formula; space group; case; theory; remark; result; experimental value
PtPd3Au2; P4/mmm; (101) surface, 13.6 Å film; MACE-MPA-0 (machine-learned potential); -; surface energy 1.42 J/m2; -
CdAg2GeSe3Te; Cm, #8; (0 1 0) facet, 4.2 Å film; HSE; -; surface energy 0.36 J/m2; -
CoLa2Ba2Te2O12; R-3, #148; -; OFR2; -; net spin moment 0.16 μB/atom; saturation moment per atom = 0.1105 μB (powder, in a saturating field, 1.3 K, pulsed-field magnetisation)
RbNa2Bi; Pmmn; (010) surface, 10.8 Å film; GGA-PBEsol; -; surface energy 0.28 J/m2; -
PdMgSrGe2; I-4m2, #119; (1 0 0) facet, 6.4 Å film; HSE12s; doubtful; average DOS within approximately ±0.2 eV of the Fermi level 0.410 states/eV per atom; -
SnPb6Se2Te5; I4mm, #107; -; r²SCAN; -; enthalpy of formation -0.50 eV/atom; -
SnAt2; P63mc, #186; ultrathin sheet, 1 layer; rVV10; -; hole effective mass (harmonic mean over directions) 0.789 m_0; -
HgAg2SiS3Se; Cm, #8; (0 1 0) facet, 11.8 Å film; r²SCAN; -; calculated band gap E_g 1.27 eV; -
Cr2Ir9Ni; P4/mmm; neutral Ir vacancy (site 1 of 4), 48-atom cell, from the pure elements; r²SCAN; doubtful; defect formation energy 2.18 eV; -
Cu2CsCl2I; P21/m, #11; -; PBE0; -; "calculated widest DOS gap near the Fermi level E_F 4.249 eV; calculated gap between the highest occupied and lowest unoccupied levels 4.249 eV"; -
FeAlCu2S4; I-4, #82; -; GGA-PBEsol; -; "average DOS within approximately ±0.4 eV of the Fermi level 0.478 states/eV per atom; spin polarization ratio near the Fermi energy -18.09 %; largest local magnetic moment (spin contribution) 3.136 μB"; -
In4Y3Sr; P4/mmm, #123; neutral In-site vacancy (VIn), 32-atom cell; HISS; -; average DOS within approximately ±0.4 eV of the Fermi level 0.476 states/eV per atom; -